Calculated properties

PBE run on Mn21Al2B6 (space group Fm-3m, No. 225) finished: net magnetic moment μ = 0.7 μ_B/atom
LDA run on germanium(II) fluoride (space group P2_12_12_1, No. 19), -4.5% biaxial strain in the (100) plane, other dimensions held finished: theoretical E_gap = 4.0 eV
r2SCAN run on ordered Ru2Hf0.5Ti0.5Si2 (space group P4/mmm, No. 123) finished: ΔHf = -0.7 eV atom⁻¹
r2SCAN run on α-V2O5 (space group Pmmn), -1.5% biaxial strain in the (100) plane finished: mean atomic volume = 12 Å³/atom; vs experiment: unstrained V2O5 (Pmmn): volume = 12.91 Å³/atom (diffraction)
PBE run on chromium thiobromide, free-standing 2D crystal, +2.4% uniaxial strain in its plane, at right angles to a shortest lattice vector finished: ionization energy = 6.0 eV
PET-OMat-S (machine-learned potential) run on PtNi3Ge2Si2 (space group Pm, No. 6), -3% uniaxial strain along [001] finished: E_strain = 3.556 meV per atom, tension-positive uniaxial stress = -2.882 GPa
MS2 run on LiAg3 (space group P6_3/mmc, No. 194) finished: DOS(EF) = 0.312 states/eV per atom
MACE-MPA-0 (machine-learned potential) run on MgZnSn2O6 (space group R3) finished: GH = 57.76 GPa, isotropic Young's modulus in the Voigt–Reuss–Hill (VRH) scheme = 153.2 GPa, elastic tensor component C11 = 269.3 GPa, elastic tensor component C12 = 125.2 GPa, elastic tensor component C13 = 84.20 GPa, elastic tensor component C33 = 215.9 GPa
bond-order (force field) run on cinnabar-type CdTe (space group P3121), +3% biaxial strain in the (10-10) plane, other dimensions held finished: E_strain = 16.93 meV per atom, ⟨σ∥⟩ (tension positive) = 2.685 GPa
PBEsol run on ordered CuIn0.5Al0.5O2 (space group P2/m, No. 10), +0.75% uniaxial strain along [010] finished: theoretical lowest direct band-gap energy E_dir = 1.148 eV
r²SCAN+rVV10 run on TiCo (space group P4/nmm, No. 129) finished: mean atomic volume = 14 Å³/atom
PET-OMat-S (machine-learned potential) run on Sr2Pt5Cd5 (space group P-6m2) finished: ΔHf = -0.5 eV atom⁻¹
WC run on ordered CdS0.5Se0.5 (space group C2/m, No. 12), +1.5% biaxial strain in the (100) plane finished: mean atomic volume = 21 Å³/atom
PBE run on Fe2CoNi (space group R3m, No. 160) finished: lattice parameter a = 2.514 Å, length of lattice vector c = 24.97 Å, theoretical density = 8.359 g/cm3, average nearest-neighbor distance = 2.509 Å
r2SCAN run on PbSiCSe (space group R3m, No. 160), at 2 GPa finished: mean atomic volume = 23 Å³/atom
PBE run on Li2TaOsO6 (space group R3, No. 146) finished: lattice parameter a = 5.170 Å, length of lattice vector c = 13.73 Å, theoretical density = 7.540 g/cm3, average nearest-neighbor distance = 1.975 Å, shortest Li nearest-neighbour distance = 2.017 Å, longest Li–X distance (X = first-shell neighbor) = 2.019 Å
MACE-MPA-0 (machine-learned potential) run on NiPt (space group P2, No. 3), +0.8% uniaxial strain along [001] finished: mean atomic volume = 14 Å³/atom
r2SCAN run on GaAlO3 (space group Pm-3m, No. 221) finished: ΔHf = -1.7 eV atom⁻¹
PET-OMat-S (machine-learned potential) run on Mg3NH3 (space group Pm-3m, No. 221) finished: ΔHf = -0.5 eV atom⁻¹
LDA run on NiVS4 (space group P-6m2, No. 187) finished: net magnetic moment μ = 0.0 μ_B/atom
PBE run on SrLaZnTaO6 (space group F-43m, No. 216) (remark: without LO-TO splitting) finished: maximum zone-center phonon frequency (no LO-TO splitting) = 827 cm^-1
PET-OMat-S (machine-learned potential) run on tetragonal strontium titanium trioxide, -0.75% biaxial strain in the (001) plane finished: mean atomic volume = 12 Å³/atom; vs experiment: unstrained SrTiO3 (I4/mcm): volume = 11.84 Å³/atom (diffraction)
LDA run on B6N5P (space group P-62m) finished: ΔHf = -1.1 eV atom⁻¹
optB88-vdW run on ordered Cd0.5Hg0.5Se (space group P3m1, No. 156) (remark: doubtful: it includes the strain energy of another functional's geometry) finished: ΔHf = -0.3 eV atom⁻¹
PET-MAD-S 1.6 (machine-learned potential) run on ordered PbS0.25Se0.75 (space group Pmmm, No. 47) finished: ΔHf = -0.7 eV atom⁻¹
optB88-vdW run on ordered In0.25Ga0.75Te (space group P3m1, No. 156), on the lattice of InGa3Se4 (remark: doubtful: the gap is so narrow that the bands may be crossed or inverted) finished: theoretical lowest direct band-gap energy E_dir = 1.412 eV
SCAN run on lithium gallium ditelluride (space group R-3m, No. 166) finished: mean atomic volume = 25 Å³/atom
PBE+D3(BJ) run on ZrSnS3Se (space group P3m1), -1.5% uniaxial strain along [1-100] finished: mean atomic volume = 23 Å³/atom
PBEsol run on Cr6GaPb (space group Pm-3) finished: mean atomic volume = 13 Å³/atom
MACE-MPA-0 (machine-learned potential) run on AuIn2Sn2 (space group Aea2, No. 41), +1.5% biaxial strain in the (001) plane finished: mean atomic volume = 26 Å³/atom
MACE-MPA-0 (machine-learned potential) run on TiMoCo4 (space group F-43m, No. 216) finished: ΔHf = -0.1 eV atom⁻¹
WC run on dhcp metallic silver finished: Debye characteristic temperature from elastic data = 224.7 K; vs experiment: Ag (phase not stated): Debye temperature = 217 K (74.56 K, calorimetric, from Debye function at the stated temperature, heat capacity)